Calculated properties

## alpha-Si3N4 (space group P31c), -3% biaxial strain in the (0001) plane, other dimensions held
HSE results
calculated electronic band gap: 6.49 eV
measured: unstrained Si3N4 (P31c): optical gap = 5.6 eV (powder, diffuse reflectance edge)

## N3 Nb1 Ta1 V1 (space group P3m1, no. 156), ε_[0001] = +3%, uniaxial
revPBE results
calculated electronic band gap: 0.00 eV

## hexagonal CdSe
GW (G₀W₀@PBE) results
calculated electronic band gap: 1.13 eV
measured: band gap = 1.75 eV (wurtzite, 300 K)

## Pt2 Se6 V1 (space group C2/m, no. 12), -4.5% (001) biaxial strain
PBE+rVV10L results
calculated electronic band gap: 0.00 eV

## CoPt2Ni2Si4 (space group P3m1)
r²SCAN results
calculated electronic band gap: 0.00 eV

## h-BN
HSE06@PBE results
calculated electronic band gap: 4.82 eV
measured: band gap = 6.4 eV (hexagonal, approximate)

## Al2 As1 Ga1 Sb2 (space group P3m1, no. 156), -2% (11-20) biaxial strain
GGA-PBE results
remark: doubtful: the gap is so narrow that the bands may be crossed or inverted
calculated electronic band gap: 0.07 eV

## Ga1 In1 N4 Sc2 (space group P3m1, no. 156), at the lattice parameters of InGaAl2N4
r²SCAN results
calculated electronic band gap: 2.26 eV